Simulation summary

* tetragonal Mg4MnSe4Te in #82: hybrid DFT (HSE06) net magnetic moment μ 0.50 Bohr magnetons per atom
* La2NiO4 in I4/mmm: revTPSS net magnetic moment μ 0.24 Bohr magnetons per atom
* rhombohedral NiFe in #166: MS-B86bl net magnetic moment μ 1.71 Bohr magnetons per atom; vs expt.: NiFe (alloy, Fm-3m): saturation moment per atom 1.64 μB (magnetic induction)
* rhombohedral TaV2MoO6 in #146, (0001) in-plane biaxial strain of +1.6%: DFT (LDA) (remark: doubtful: the cells may differ in a second way, such as a distortion that only some of them made, so their differences needn't come from the stated change) net magnetic moment μ 0.31 Bohr magnetons per atom
* monoclinic TlVS2O8 in #12: DFT (LDA) net magnetic moment μ 0.17 Bohr magnetons per atom
* Nb2VC in P63/mmc: rSCAN net magnetic moment μ 0.51 Bohr magnetons per atom
* hexagonal Fe2Sn in #194: AM05 net magnetic moment μ 1.40 Bohr magnetons per atom
* orthorhombic Ca4Mn3Zn in #25, at 3 GPa: DFT-PBEsol net magnetic moment μ 1.24 Bohr magnetons per atom
* RhPt6Ag3 in P3m1: DFT (r2SCAN) net magnetic moment μ 0.22 Bohr magnetons per atom
* tetragonal Ti2MnIr2CoAl2 in #115: AM05 net magnetic moment μ 0.00 Bohr magnetons per atom
* tetragonal AgNi6Au in #123: DFT (r2SCAN) net magnetic moment μ 0.46 Bohr magnetons per atom
* UAuSb2 in P4/nmm, +3% biaxial strain in the (001) plane: DFT (r2SCAN) net magnetic moment μ 0.00 Bohr magnetons per atom; vs expt.: unstrained UAuSb2 (P4/nmm): saturation moment per atom 0.2 μB (1.9 K, spontaneous magnetization)
* Mn3Cr5Fe3Si5 in R3m: r²SCAN+rVV10 (remark: doubtful) net magnetic moment μ 1.05 Bohr magnetons per atom
* tetragonal HfFeBC in #129, (001) in-plane biaxial strain of +1.5%: DFT-PBEsol (remark: not the ground state) net magnetic moment μ 0.30 Bohr magnetons per atom
* tetragonal CoNi in #129: PBEsol+SOC net magnetic moment μ 1.11 Bohr magnetons per atom; vs expt.: CoNi (alloy, Fm-3m): saturation moment per atom 1.235 μB (magnetic induction)
* orthorhombic VRh in #51, constrained to the NbRh lattice: DFT (r2SCAN) net magnetic moment μ 0.84 Bohr magnetons per atom
* tetragonal Y6Co4AgAu in #139: GAM net magnetic moment μ 0.19 Bohr magnetons per atom
* cubic Cs2InCrBr6 in #225: DFT-PBEsol (remark: not the ground state) net magnetic moment μ 0.30 Bohr magnetons per atom
* cubic GdGaO3 in #221: mBEEF net magnetic moment μ 1.40 Bohr magnetons per atom
* tetragonal MgCrRh4Ga2 in #123: hybrid DFT (HSE06) net magnetic moment μ 0.00 Bohr magnetons per atom
* CoPt3Ni4 in Imm2: DFT (r2SCAN) net magnetic moment μ 0.81 Bohr magnetons per atom
* MnFeNi4 in Pmmm: DFT (r2SCAN) net magnetic moment μ 1.44 Bohr magnetons per atom
* orthorhombic MnFe3Co3Pt in #25, (010) in-plane biaxial strain of +1.6%: BEEF-vdW net magnetic moment μ 2.11 Bohr magnetons per atom
* Fe6IrSi in R-3m: DFT (r2SCAN) net magnetic moment μ 2.11 Bohr magnetons per atom